Computed values

Compound; Symmetry; System; lab value; Functional; Remark; Result
Zn2SnGeO6; R3; -; -; rigid-ion Morse (force field); without LO-TO splitting; maximum zone-center phonon frequency (no LO-TO splitting) 809 cm-1
Fe4GaAlB4; Cmmm; no spin; -; GGA-PBE; -; "D(E) averaged from about 0.2 eV below to about 0.2 eV above E_F 0.755 states/eV per atom; E − E_FM (reference started ferromagnetic) 91.23 meV per Fe atom"
Al4P3Sb; Cm; on the lattice of Ga4P3Sb; -; GFN1-xTB (tight binding); -; lowest ω_opt(Γ) (< 0 if imaginary) 56.24 cm-1
TiHfC2; P4/mmm; -; -; MACE-MPA-0 (machine-learned potential); -; lowest ω_opt(Γ) (< 0 if imaginary) 196.6 cm-1
ReO3-type tungsten trioxide; -; ε_biax = +1% in the (001) plane, all other strains zero; unstrained WO3 (P21/c): smallest direct gap = 3.5 eV (direct optical gap, photoelectrochemical); GW (G0W0 from PBE); -; computed minimum direct band gap 2.135 eV
NbMnCoAl; F-43m; ε_biax = -1.5% in the (001) plane, all other strains zero; -; PW91; -; computed bandgap 0.0 eV
HfSnSi2O8; I-4m2; -1.2% equibiaxial strain in (001); -; MACE-MPA-0 (machine-learned potential); -; volume 11 Å^3/atom
Al2TaNbS8; C2; -1.5% equibiaxial strain in (001); -; GGA-PBEsol; -; volume 24 Å^3/atom
BiSbI6; -; sheet, +1.6% biaxial strain in its plane; -; DFT-LDA; without LO-TO splitting; maximum zone-center phonon frequency (no LO-TO splitting) 171 cm-1
rock-salt lead selenide; Fm-3m; +2% equibiaxial strain in (111); -; GGA-PBE; -; lowest ω_opt(Γ) (< 0 if imaginary) -29.21 cm-1
Mg2ZnO3; C2/c; -; -; rigid-ion Morse (force field); -; ΔE relative to the Immm configuration -0.175 meV/atom
fcc tantalum; -; -; Ta (P-421m): volume = 18.34 Å³/atom (diffraction); GGA-PBE; -; volume 19 Å^3/atom